Simulation summary

In the lab, CdO (Fm-3m) shows a smallest direct gap of 2.3 eV (approximate). Within r²SCAN0, cubic cadmium oxide (CdO) [Fm-3m, no. 225] is found to have a calculated smallest direct gap of 2.976 eV.
Within DFT-PBEsol, Li5AgCl6 [P-3m1] (-1.5% uniaxial strain along [1-100]) is found to have a calculated smallest direct gap of 3.396 eV.
Within HSEsol, rhombohedral Na4PbCTe [R3m, no. 160] is found to have a calculated smallest direct gap of 1.725 eV.
Experiment gives ZrO2 (P21/c) a smallest direct gap of 5.3 eV (monoclinic, electron energy loss spectroscopy). Within DFT-PBEsol, baddeleyite (zirconia) is found to have a calculated smallest direct gap of 3.628 eV.
Within WC, tetragonal LiCaSb [P4/nmm, no. 129] is found to have a calculated smallest direct gap of 0.853 eV.
As measured, BP (F-43m) has a smallest direct gap of 4.25 eV (film, photo- and electroreflectance). BP [P-6m2] was studied in HSE06@PBE, where its calculated smallest direct gap equals 1.238 eV.
Within PBE0@PBE, orthorhombic Ca2BiTaO6 [Pmm2, no. 25] is found to have a calculated smallest direct gap of 3.885 eV.
tetragonal ordered PbZr0.5Hf0.5O3 [P4mm, no. 99] was studied in DFT (LDA), where its calculated smallest direct gap equals 2.554 eV.